Calculated properties

formula  symmetry  system  expt.  theory  remark  result
MnFeNi2P2  Pmn21  -1% uniaxial strain along [100]  -  PBE  -  a 3.459 Å; unit-cell parameter b 5.694 Å; c-axis lattice parameter 6.760 Å; crystal density 7.237 g/cm3; average nearest-neighbor distance 2.221 Å; shortest center-to-vertex distance in the Mn coordination polyhedron 2.296 Å
Li2O6SbTa  P4/m  under 3 GPa  -  HSE06@PBE  -  theoretical electronic band gap 3.47 eV
Hf5N6Ti  P-3m1  -  -  r²SCAN+SOC  -  mean density of states in a window of roughly ±0.4 eV centred on E_F 0.312 states/eV per atom
CLaOY  R3m  -  -  PBE  -  theoretical electronic band gap 0.24 eV
wurtzite InSb  P63mc  -1% biaxial strain in the (0001) plane  unstrained InSb (F-43m): highest zone-centre phonon 184.8 cm⁻¹  PET-OMAD-S (machine-learned potential)  without LO-TO splitting  top zone-centre optical mode 176 cm⁻¹
SnTe2  P63mc  -  -  LDA  -  average volume per atom 30.0 Å³/atom
Cu3Rh  Cmmm  -  -  PET-OMat-S (machine-learned potential)  -  K_0 168 GPa
ScInN2  P4/mmm  -  -  PBE  doubtful: it includes the strain energy of another functional's geometry  ΔH_f -0.73 eV/atom